crystal  symmetry  system  method  remark  result  expt.
Zn3Si  Cmmm  on the lattice of Cu3Si  PBEsol  doubtful  mean Fermi velocity ⟨vF⟩ 13.41 10⁵ m/s  -
Au2AgCuIn2  C2  -  PBEsol  -  bulk modulus B 108 GPa  -
tetragonal ZrTaC2  P4mm  at the lattice parameters of TiTaC2  HSE06  -  DOS near EF (about ±0.4 eV) 0.202 states/eV per atom  -
rhombohedral MgPO3  R-3  -  r²SCAN+D4  -  computed minimum vertical band gap 3.263 eV  -
NbAu2  I4/mmm  -  BLYP  doubtful: the cell is unstable against strain in DFT  elastic stiffness coefficient c11 141.4 GPa; elastic stiffness coefficient c12 167.3 GPa; elastic stiffness coefficient c13 143.6 GPa; elastic stiffness coefficient c33 169.6 GPa; elastic stiffness coefficient c44 62.98 GPa  -
ScNbO4  F-43m  -  PBEsol  -  lowest Γ-point phonon frequency excluding acoustic modes (imaginary reported as negative) 47.80 cm^-1; average ε∞ 2.558; direction-averaged n(0) 1.599; Δn (ne − no) 0.000  -
monoclinic ordered Cs0.5Rb1.5TlInTe2  Pm  -  PBEsol  -  mean atomic volume 41.2 Å3/atom  -
rhombohedral RbCrF6  R-3  biaxial ε∥ = -2.4%, (0001) plane  HSE06  -  lowest Γ-point phonon frequency excluding acoustic modes (imaginary reported as negative) -233.2 cm^-1  -
Na2LiAg3C6  R32  +1.5% uniaxial strain along [11-20]  DD-RSH-CAM  -  computed Eg 4.37 eV  -
tetragonal CuAlBr4  I-4  -  r²SCAN  -  bulk modulus B 11 GPa  -
triclinic NbW5  P-1  -  HISS+SOC  -  mean atomic volume 16.1 Å3/atom  -
orthorhombic Ba2MgP2  Cmc21  -  r²SCAN+D4  -  electron effective mass 0.46 m_0  -
monoclinic SrGeP2O8  C2/m  uniaxial strain ∥ [010]: +0.5%  r²SCAN  -  computed minimum vertical band gap 5.408 eV  -
cubic Ca2Si  -  uniaxial strain ∥ [001]: +4.5%  PET-MAD-S 1.6 (machine-learned potential)  -  mean atomic volume 31.6 Å3/atom  -
orthorhombic MgZr3N  Pmmm  biaxial ε∥ = -1.2%, (100) plane  HISS  -  DOS near EF (about ±0.2 eV) 0.325 states/eV per atom; ΔE vs. the undeformed cell 4.535 meV per atom; average in-plane normal stress (+ tensile, − compressive) -3.272 GPa  -
trigonal GeSi6C  P3m1  biaxial ε∥ = +0.5%, (0001) plane  PET-MAD-S 1.6 (machine-learned potential)  without LO-TO splitting  highest phonon wavenumber at q = 0 (without LO–TO splitting) 665 cm^-1  -
rhombohedral graphite (C)  R-3m  at 1 GPa  GFN1-xTB (tight binding)  -  mean atomic volume 8.2 Å3/atom  C (R-3m) at ambient pressure: volume = 8.74 Å³/atom (diffraction)
trigonal SiGe4C  P3m1  at a pressure of 4.5 GPa  r²SCAN  -  computed Eg 0.00 eV  -
orthorhombic ScSi2  Cmcm  -  r²SCAN  -  room-temperature resistivity 16.9 uOhm cm  -
Zr2ScAl9  P-3m1  -  r²SCAN  -  enthalpy of formation -0.50 eV atom⁻¹  -
MgSbSe2Br  C2/m  -  PET-OMat-S (machine-learned potential)  -  Voigt–Reuss–Hill shear modulus 13.80 GPa; isotropic Young's modulus in the Voigt–Reuss–Hill (VRH) scheme 33.95 GPa; isotropic Poisson ratio (VRH) 0.230; polycrystalline longitudinal sound velocity 2.910 km/s; polycrystalline transverse sound velocity 1.722 km/s; θD from the mean sound velocity 188.4 K  -
Mo7Rh  P4/mmm  -  PBEsol  -  lowest Γ-point phonon frequency excluding acoustic modes (imaginary reported as negative) 83.65 cm^-1  -
trigonal CsSrInCl6  P312  -  optB88-vdW  -  enthalpy of formation -1.99 eV atom⁻¹  -
L10 CoPt  -  uniaxial strain ∥ [110]: +1.2%  r²SCAN  without LO-TO splitting  highest phonon wavenumber at q = 0 (without LO–TO splitting) 208 cm^-1  -
TiW2Pt  Ama2  -  optB88-vdW  -  mean atomic volume 15.9 Å3/atom  -
monoclinic ordered SnPtSTe2.5Se0.5  Cm  -  HSE06  -  DOS near EF (about ±0.4 eV) 0.186 states/eV per atom  -
tetragonal Y3Ni2Cu  P4/mmm  -  PET-OMat-S (machine-learned potential)  -  elastic stiffness coefficient c44 32.01 GPa; isotropic Poisson ratio (VRH) 0.321; polycrystalline longitudinal sound velocity 4.432 km/s; polycrystalline transverse sound velocity 2.275 km/s; θD from the mean sound velocity 280.5 K  -
RbK2ScCl6  R-3  -  PBEsol  -  bulk modulus B 16 GPa  -
hexagonal CdAlB4  P6/mmm  -  LDA  -  DOS near EF (about ±0.2 eV) 0.165 states/eV per atom  -
triclinic V2O5  P-1  uniaxial strain ∥ [100]: +2%  rVV10  -  ΔE vs. the undeformed cell 0.457 meV per atom; stress along the uniaxial loading direction (positive for tension) 0.527 GPa  -
Cs2SeN2  R-3m  -  LDA  -  mean atomic volume 27.4 Å3/atom  -
TaSi2  Cmcm  -  PBEsol  -  λe-ph 0.711; electron MFP at 300 K 3.622 nm  -